Crystal & Symmetry & Case & Functional & Volume per atom [Å^3/atom] & observed \\
\hline
Ti2CS & P6_3/mmc, #194 & - & r2SCAN & 12.5 & volume = 12.49 Å³/atom (diffraction) \\
beta1-trinickel silicide & - & at 1.5 GPa & AM05 & 10.2 & - \\
LaOs2Si2 & I4/mmm & - & PBEsol & 17.5 & - \\
antiperovskite rubidium auride oxide & Pm-3m, #221 & - & r2SCAN+rVV10 & 32.6 & volume = 33.29 Å³/atom (diffraction) \\
rock-salt titanium mononitride & Fm-3m, #225 & at 2.5 GPa & GFN1-xTB (tight binding) & 9.1 & TiN (Fm-3m) at ambient pressure: volume = 9.49 Å³/atom (diffraction) \\
B2 TaMo & - & - & r2SCAN & 16.6 & - \\
SnSi3 & P3m1 & -2% biaxial strain in the (0001) plane & GFN1-xTB (tight binding) & 23.5 & - \\
1T-palladium ditelluride & - & - & PBEsol & 23.9 & volume = 23.90 Å³/atom (113 K, diffraction) \\
c-boron phosphide & - & - & r2SCAN & 11.6 & volume = 11.77 Å³/atom (diffraction) \\
TiPtCoAl & P4mm, #99 & - & PBEsol & 13.6 & - \\
antiperovskite Sr3NBi & - & - & PET-MAD-S 1.6 (machine-learned potential) & 28.5 & - \\
RhIrAl2 & P4/mmm & - & MACE-MPA-0 (machine-learned potential) & 13.6 & - \\